Calculations on NaTaAs2 (space group I-42d) with DFT-r2SCAN yield a calculated Eg^dir of 1.151 eV. Calculations on AgCa2As (space group Fm-3m, cubic) with DFT-HSE06 (remark: doubtful: the k-points may have missed a band edge, or a crossing of bands) yield a calculated Eg^dir of 0.289 eV. Calculations on ordered Cs0.5Na0.5AgTe (space group P-3m1, trigonal) with DD-r2SCANH yield a calculated Eg^dir of 1.443 eV. Calculations on Ag2KPSe4 (space group I-42m, tetragonal) (in the unit cell of KAg2PS4) with DFT-HSE06 yield a calculated Eg^dir of 1.895 eV. Calculations on ordered Sr0.5Ca0.5O2 (space group C2, monoclinic) (under biaxial strain of +3% in the (001) plane, other dimensions fixed) with DFT-PBEsol yield a calculated Eg^dir of 3.247 eV. With DFT-r2SCAN, we obtain for AuCa2Sb (space group Fm-3m, cubic) (in the unit cell of Ca2AuBi) a calculated Eg^dir of 0.509 eV. With WC, we obtain for NaCd2AlSe3S (space group Cm) a calculated Eg^dir of 1.368 eV. With DFT-HSE06, we obtain for ordered Mg0.5Cd0.5Te (space group P-4m2, tetragonal) a calculated Eg^dir of 2.273 eV. Calculations on MgBeGe2As4 (space group I-42m, tetragonal) with DFT-HSE06 yield a calculated Eg^dir of 0.598 eV. With rSCAN, we obtain for ordered Ge0.25Si0.75 (space group P-4m2, tetragonal) ((001) plane strained biaxially by -0.75%) a calculated Eg^dir of 0.871 eV. Calculations on SnRaLiNaSe4 (space group I-4, tetragonal) (uniaxially strained by +1.2% along [001]) with DD-PBE0 yield a calculated Eg^dir of 3.329 eV. Calculations on 3R-WSe2 with RS-DDH yield a calculated Eg^dir of 2.005 eV. When WSe2 (2H, P63/mmc) is measured, the smallest direct gap is 1.71 eV (77 K, A exciton transition energy, exciton binding not added). With HSE06@PBE, we obtain for Ba2ZnTeO6 (space group Fm-3m) a calculated Eg^dir of 2.448 eV. Calculations on HfK2TeO6 (space group Fm-3m, cubic) (uniaxially strained by +1.2% along [001]) with DFT-HSE06 yield a calculated Eg^dir of 4.290 eV. With DFT-HSE06, we obtain for V2CaO6 (space group C2/m, monoclinic) a calculated Eg^dir of 4.507 eV. Calculations on Cd2GeSe4 (space group I-42m, tetragonal) ((001) plane strained biaxially by +1.6%) with DFT-HSE06 yield a calculated Eg^dir of 2.367 eV. With Hartree-Fock, we obtain for ordered Mg0.25Cd0.5Zn0.25S (space group P3m1, trigonal) a calculated Eg^dir of 9.073 eV. Calculations on ordered Mg0.5Zn0.5O (space group R3m, rhombohedral) ((0001) plane strained biaxially by -2%) with HSE06@PBE yield a calculated Eg^dir of 3.502 eV. Measurements on Mg0.5Zn0.5O (alloy, P63mc) find a band gap of 4.5 eV (film). Calculations on HfMg4Ge3O12 (space group P-1, triclinic) with DFT-HSE06 yield a calculated Eg^dir of 5.063 eV. With optB88-vdW, we obtain for SrHN (space group I4mm, tetragonal) a calculated Eg^dir of 1.786 eV. With BEEF-vdW, we obtain for ordered Sc2S0.5Se0.5Te2 (space group Pm, monoclinic) a calculated Eg^dir of 0.800 eV. With DFT-HSE06, we obtain for SrYAgSSe2 (space group Cmcm) a calculated Eg^dir of 2.693 eV. With DFT-HSE06, we obtain for BiHgBaRb (space group F-43m, cubic) a calculated Eg^dir of 1.403 eV. Calculations on W3MoS3Se5 (space group P3m1) with HSE06+D3(BJ) yield a calculated Eg^dir of 1.346 eV. Calculations on ordered LiGa0.5Al0.5Se2 (space group I-42m, tetragonal) with DFT-HSE06 yield a calculated Eg^dir of 2.724 eV. Calculations on Al2In2N3As (space group Cmm2, orthorhombic) with HSE12 yield a calculated Eg^dir of 0.244 eV. Calculations on BiAgF4 (space group I41/amd, tetragonal) ((001) plane strained biaxially by +1.6%) with DFT-HSE06 yield a calculated Eg^dir of 5.108 eV, an E_strained − E_unstrained of 2.769 meV per atom and a ⟨σ∥⟩ (tension positive) of 1.762 GPa. With DFT-HSE06, we obtain for Al5In2P3As4 (space group R3m, rhombohedral) a calculated Eg^dir of 2.302 eV. With HISS, we obtain for HgZn2SeTe2 (space group Imm2) a calculated Eg^dir of 1.448 eV, a mh* (harmonic average over directions) of 0.223 m₀, a Hill-averaged shear modulus GH of 23.55 GPa, a VRH-averaged elastic modulus E of 61.61 GPa, a νH of 0.308 and a longitudinal sound velocity vl (polycrystalline) of 3.620 km/s. With r2SCAN50, we obtain for BeMgSe2 (space group P-4m2) a calculated Eg^dir of 6.164 eV. With MN12-L, we obtain for zinc-blende MgSe (space group F-43m) (+1.5% biaxial strain in the (001) plane) a calculated Eg^dir of 3.228 eV. In the lab, unstrained MgSe (zincblende, F-43m) shows a band gap of 4.0 eV. With DFT-HSE06, we obtain for GaSc2N3 (space group I4/mmm, tetragonal) ((001) plane strained biaxially by -1%) a calculated Eg^dir of 1.550 eV, an E_strained − E_unstrained of 2.717 meV per atom and a ⟨σ∥⟩ (tension positive) of -4.145 GPa.